Calculated properties

We ran PBE on fcc Ir (Fm-3m) and found that its density of states within about 0.2 eV of the Fermi level is 0.975 states/eV per atom, its mean Fermi velocity is 7.502 10⁵ m/s, its Drude plasma energy (mean over directions) is 10.37 eV and its resistivity times mean free path, ρλ (mean over directions) is 3.747 10⁻¹⁶ Ω m². In experiments on Ir (Fm-3m), the product of resistivity and mean free path is 3.8 10⁻¹⁶ Ω m² (film, 295 K, by Fuchs' model, Fuchs-Sondheimer fit of resistivity against thickness). When cubic TaWMo2 (Fm-3m) is calculated with PBE, the density of states within about 0.2 eV of the Fermi level is 0.448 states/eV per atom, the mean Fermi velocity is 7.034 10⁵ m/s, the shear modulus (Hill average) is 113.6 GPa, the Young's modulus (Hill average) is 297.1 GPa, the elastic constant C11 is 448.8 GPa and the elastic constant C12 is 161.8 GPa. When tetragonal SrHfO3 (I4/mcm) (+1.5% biaxial strain in the (001) plane) is calculated with PBE, the volume is 14.2 Å³ per atom. When YGaO3 (C2/m) is calculated with TPSS (remark: doubtful), the hole mass (harmonic mean over directions) is 1.982 m_e. When hexagonal GaAs (P6_3mc) (on the lattice of InAs) is calculated with r2SCAN, the bulk modulus is 22 GPa. Experiment gives unstrained GaAs (F-43m) a bulk modulus of 75.3 GPa (293 K). We ran PBE+D3(BJ) on trigonal ordered In0.25Ga0.75Se (P3m1) (-0.5% biaxial strain in the (0001) plane) (remark: without LO-TO splitting) and found that its highest zone-center phonon frequency is 299 cm⁻¹. When orthorhombic HfSnS4 (Imma) is calculated with LDA, the calculated smallest direct gap is 0.231 eV. We ran PET-OMAD-S (machine-learned potential) on orthorhombic Ge2Si (Cmcm) and found that its formation energy is 0.01 eV per atom. When HgZn4Se4Te (Imm2) (-2.4% biaxial strain in the (001) plane) is calculated with r2SCAN, the hole mass (harmonic mean over directions) is 0.209 m_e. When rhombohedral ordered In0.5Ga0.25Al0.25Sb (R3m) is calculated with r2SCAN, the formation energy is -0.22 eV per atom. We ran r2SCAN+rVV10 on rhombohedral CoPSe3 (R-3) (at 8 GPa) and found that its density of states within about 0.2 eV of the Fermi level is 0.395 states/eV per atom. We ran PBEsol on orthorhombic ordered Si0.1Ge0.9 (Imm2) (-0.5% biaxial strain in the (100) plane) and found that its volume is 22.5 Å³ per atom. When hexagonal Th5Sb3 (P6_3/mcm) is calculated with r2SCAN, the volume is 30.8 Å³ per atom. We ran MACE-MPA-0 (machine-learned potential) on cubic MoRh3 (Pm-3m) and found that its bulk modulus is 294 GPa. We ran PBE on rhombohedral Zn2HfSnO6 (R3) (-1% biaxial strain in the (0001) plane) and found that its energy relative to the unstrained cell is 2.455 meV/atom and its mean in-plane stress, positive in tension is -3.291 GPa. When tetragonal AgIn (P4/mmm) is calculated with revPBE+D3(BJ), the density of states within about 0.2 eV of the Fermi level is 0.339 states/eV per atom and the mean Fermi velocity is 11.66 10⁵ m/s.